| crystal | space group | case | method | remark | result | observed |
|---|---|---|---|---|---|---|
| BaCdOS | P6$_{3}$mc, #186 | - | DFT-HSE06 | - | calculated minimum direct band gap 3.08 eV | - |
| PbNi(SeO3)2 | Cmc21 | - | r2SCAN+U | - | calculated minimum direct band gap 3.77 eV | - |
| PdBi2 | I4/mmm | compare: structure | DFT-PBEsol | - | volume V from the PBE functional revised for solids (PBEsol) 24.10 Å³ per atom; E$_{form}$ at the PBEsol level -0.237 eV per atom | volume 24.46 Å³/atom (diffraction) |
| YCoC2 | Amm2 | - | DFT-r2SCAN | - | calculated E$_{g}$ 0.00 eV | - |
| Cu$_{4}$RaSe$_{4}$Sn | Amm2, #38 | temperature: 300, doping: 20 | scattering in proportion to the density of states in r2SCAN with spin-orbit coupling | - | thermopower at room temperature for electron doping of 10²⁰ cm⁻³ in the DOS scattering model -59 uV/K; p-type Seebeck coefficient S (10²⁰ cm⁻³, 300 K, DOS-proportional scattering) 115 uV/K | - |
| Cd$_{3}$InKO$_{5}$ | R3m, #160 | - | DFT-r2SCAN | - | E$_{form}$ -1.41 eV per atom | - |
| Cs$_{3}$O$_{4}$Pa | Pmmm, #47 | - | DFT-r2SCAN | - | magnetic moment per atom 0.00 μB per atom | - |
| Al$_{3}$NiRu$_{2}$U$_{3}$ | P$\bar{6}$2m, #189 | - | DFT-r2SCAN | - | largest atomic magnetic moment 1.83 Bohr magnetons; net magnetization 0.00 T; abs((N_↑ − N_↓)/(N_↑ + N_↓)) at E$_{F}$ 0.0 %; energy advantage of parallel spin alignment over the best alternative arrangement -23 meV per magnetic atom | - |
| Pd2MnSn | Fm-3m | - | DFT-PBE | - | calculated E$_{g}$ 0.00 eV | - |
| Mn$_{7}$S$_{11}$Zr$_{2}$ | C2/m, #12 | - | r2SCAN+rVV10 | the magnetic order is undecided | magnetic moment per atom 0.25 μB per atom | - |
| K3Sb2Te3 | R3 | - | r2SCAN+rVV10 | - | ρ 3.69 g/cm³; energy relative to competing phases 96 meV per atom; cohesive energy (E$_{coh}$) 2.70 eV per atom | - |
| BaF$_{2}$O$_{5}$Ta$_{2}$ | I4/mmm, #139 | - | DFT-HSE06 | - | calculated E$_{g}$ 3.66 eV | - |
| K2MgBeF6 | Fm-3m | - | DFT-PBE | - | E$_{form}$ -3.05 eV per atom | - |
| N$_{5}$Nb$_{4}$ | I4/m, #87 | - | DFT-r2SCAN | - | magnetic moment per atom 0.00 μB per atom | - |
| B$_{5}$Ir$_{2}$PtW$_{2}$ | Imm2, #44 | - | DFT-r2SCAN | - | E$_{form}$ -0.35 eV per atom | - |
| As$_{2}$Hf$_{7}$Sb$_{4}$Ti$_{5}$ | P$\bar{4}$m2, #115 | - | DFT-r2SCAN | - | average volume per atom 19.4 Å³ per atom | - |
| BaTiSe3 | P63mc | - | DFT-r2SCAN | - | magnetic moment per atom 0.00 μB per atom | - |
| AsLuO$_{3}$ | R3c, #161 | - | DFT-HSE06 | - | magnetic moment per atom 0.00 μB per atom | - |
| Cs$_{2}$FeO$_{5}$P | Pmn2$_{1}$, #31 | - | r2SCAN+U | - | largest atomic magnetic moment 3.67 Bohr magnetons; net magnetization 0.00 T; energy advantage of parallel spin alignment over the best alternative arrangement -222 meV per magnetic atom | - |
| ordered CoIn$_{0.2}$Ga$_{0.8}$ | P4/mmm, #123 | - | DFT-r2SCAN | - | average volume per atom 12.3 Å³ per atom | - |
| CdGaInTe$_{4}$ | I$\bar{4}$, #82 | - | DFT-HSE06 | - | calculated minimum direct band gap 1.83 eV | - |
| TlSrFe4O7 | R3m | - | DFT-r2SCAN | - | E$_{form}$ -1.73 eV per atom | - |
| CaCu5-type Ni$_{5}$Y | - | - | DFT-r2SCAN | - | magnetic moment per atom 0.31 μB per atom | - |
| RhTe$_{4}$Y$_{3}$ | Cc, #9 | - | r2SCAN+rVV10 | - | E$_{form}$ -1.48 eV per atom | - |
| Be2MnO3 | Cmc21 | - | DFT-HSE06 | - | calculated E$_{g}$ 4.45 eV | - |
| Mn$_{4}$O$_{5}$Sr | C2, #5 | - | r2SCAN+U | - | largest atomic magnetic moment 4.01 Bohr magnetons; net magnetization 0.41 T; energy advantage of parallel spin alignment over the best alternative arrangement -132 meV per magnetic atom | - |
| ZnPH | Pmn21 | - | DFT-r2SCAN | - | E$_{form}$ -0.14 eV per atom | - |
| CeNb$_{3}$O$_{9}$ | C2/m, #12 | - | DFT-r2SCAN | - | calculated E$_{g}$ 0.09 eV | - |
| EuIrSn$_{2}$ | Cmcm, #63 | - | DFT-r2SCAN | - | average volume per atom 23.2 Å³ per atom | - |
| O4N3H9S2 | P1 | - | r2SCAN+D4 | - | calculated E$_{g}$ 4.10 eV | - |
| dilithium carbonate | Cmc2$_{1}$, #36 | - | r2SCAN0 | - | average volume per atom 9.4 Å³ per atom | Li2CO3 (C2/c): volume 9.73 Å³/atom (diffraction) |
| CrF$_{5}$KTl$_{3}$ | R$\bar{3}$m, #166 | - | r2SCAN+U | - | magnetic moment per atom 0.00 μB per atom | - |